| Formula | Symmetry | System | Functional | Remark | Volume [Å³ per atom] | experimental value |
|---|---|---|---|---|---|---|
| HfNb4N5 | I4/mmm | -0.75% uniaxial strain along [001] | DFT (PBE) | - | 11.0 | - |
| Ta$_{3}$Ti$_{3}$C$_{4}$Si$_{2}$ | P3m1 | - | PET-OMat-S (machine-learned potential) | - | 12.6 | - |
| ordered Ge$_{0.25}$Si$_{0.75}$C | Pmm2 | at 1 GPa | DFT-LDA | - | 10.8 | - |
| Co$_{6}$FeMn | P4/mmm | - | DFT (PBEsol) | - | 10.4 | - |
| ordered Hf$_{0.5}$Zr$_{0.5}$Se$_{2}$ | C2/m | +0.5% biaxial strain in the (100) plane | PBE+D3(BJ) | - | 24.5 | - |
| ordered Sn$_{0.5}$Si$_{0.5}$O$_{2}$ | Cc | -1% uniaxial strain along [100] | DFT (PBE) | - | 21.5 | - |
| Al4As3Sb | Pmm2 | - | DFT (PBE) | - | 25.1 | - |
| NaRbGeAs$_{2}$ | Ima2 | - | DFT (PBE) | - | 33.1 | - |
| ZnSnAs2 | P3m1 | - | PET-OMat-S (machine-learned potential) | - | 26.4 | ZnSnAs2 (I-42d): volume = 25.04 Å³/atom (diffraction) |
| K4PtNiH4 | P4/mmm | - | MACE-MPA-0+D3(BJ) (machine-learned potential) | - | 19.6 | - |
| MnCuO$_{2}$ | P$\bar{1}$ | at 2.5 GPa | DFT (PBEsol) | - | 10.9 | MnCuO2 (C2/m) at ambient pressure: volume = 11.38 Å³/atom (diffraction) |
| alpha-Sn | Fd$\bar{3}$m | at 4 GPa | DFT (PBE) | - | 33.7 | Sn (Fd-3m) at ambient pressure: volume = 34.19 Å³/atom (diffraction) |
| HfSi$_{5}$C$_{6}$ | P3m1 | - | PET-OMAD-S (machine-learned potential) | - | 11.2 | - |
| RuVO$_{4}$ | Cmmm | -2.4% uniaxial strain along [001] | CHGNet 0.3.0 (machine-learned potential) | doubtful: it relaxed to a cell whose proportions differ from the given one's by over 8% | 10.6 | - |
| Ga$_{2}$CaP$_{2}$ | P6$_{3}$/mmc | at 3 GPa | DFT-LDA | - | 19.3 | - |
| Cd3Zn2S5 | R3m | - | DFT (PBE) | - | 23.7 | - |
| Ge$_{2}$CoZnS$_{4}$ | P4/mmm | - | PET-OMat-S (machine-learned potential) | - | 23.0 | - |
| InScYN$_{3}$ | P3m1 | -3% uniaxial strain along [0001] | DFT (PBEsol) | - | 12.5 | - |
| Nb$_{2}$TaC$_{3}$ | Immm | +2% biaxial strain in the (001) plane | DFT-LDA | - | 11.1 | - |
| InBN2 | Amm2 | - | rVV10 | - | 13.6 | - |
| Sn$_{2}$Ge$_{3}$Si$_{7}$ | Cm | - | r2SCAN meta-GGA | - | 22.8 | - |
| Pt$_{2}$Pd$_{2}$GeNi | Pmmm | - | DFT (PBEsol) | - | 15.6 | - |
| BiAlO3 | R3m | - | DFT (PBE) | - | 11.4 | - |
| Mo | - | +1.5% biaxial strain in the (001) plane | EAM (force field) | - | 15.9 | unstrained Mo (Im-3m): volume = 15.58 Å³/atom (diffraction) |
| ordered WS$_{1.25}$Se$_{0.75}$ | P3m1 | - | MACE-MPA-0+D3(BJ) (machine-learned potential) | - | 18.7 | - |
| wurtzite AlAs | - | - | DFT-LDA | - | 22.3 | AlAs (F-43m): volume = 22.67 Å³/atom (diffraction) |
| zinc-blende HgTe | - | - | DFT (PBEsol) | - | 34.5 | volume = 33.50 Å³/atom (diffraction) |
| Rh$_{4}$WTi | F$\bar{4}$3m | - | DFT (PBE) | - | 15.3 | - |
| Ba$_{2}$Mn$_{2}$Sb$_{3}$Bi | Immm | +1.5% biaxial strain in the (001) plane | PET-OMat-S (machine-learned potential) | - | 32.0 | - |
| Cd$_{2}$ZnCaF$_{8}$ | Immm | - | PET-OMat-S (machine-learned potential) | - | 15.2 | - |
| Sn$_{2}$Sb$_{2}$Se$_{5}$ | Cm | +0.8% biaxial strain in the (001) plane | DFT (PBEsol) | - | 27.7 | - |
| RuBiO$_{3}$ | R3c | +1% biaxial strain in the (0001) plane | DFT (PBE) | - | 12.4 | - |